When Mg2Sn2AsP3 [C2] is calculated with HSE06, the calculated least direct gap is 1.87 eV and the calculated band gap with spin-orbit coupling is 1.85 eV.
When LiY2Zn16 [R3m] is calculated with r2SCAN+rVV10, the net magnetic moment is 0.00 μB per atom.
We ran r2SCAN+rVV10 on NdH2Cl [R-3m] and found that its formation energy is -1.42 eV per atom.
We ran r2SCAN+rVV10 on MgB4 [Pnma] and found that its volume is 8.9 Å³ per atom. In the lab, it shows a volume of 9.04 Å³/atom (diffraction).
When Sc5Ga3 [C2/m] is calculated with r2SCAN, the formation energy is -0.60 eV per atom. In the lab, Sc5Ga3 (P63/mcm) shows a formation enthalpy of -475 kJ/mol, or -0.616 eV per atom (give or take 0.021, by high-temperature direct synthesis calorimetry).
We ran r2SCAN on Sc3Se [P-6m2] and found that its density is 3.78 g/cm³, its energy above competing phases is 83 meV/atom, its cohesive energy is 4.49 eV/atom and its states at Fermi level is 0.69 per eV per atom.
We ran RPBE on PuTl7(111) surface [Fm-3m] (remark: relaxed again to a volume 9% larger than its try's) and found that its adsorption energy of H by RPBE is 0.25 eV.
We ran r2SCAN on Sc5Zr4N10 [C2/m] and found that its density is 5.25 g/cm³, its energy above competing phases is 45 meV/atom, its cohesive energy is 6.77 eV/atom and its states at Fermi level is 0.12 per eV per atom.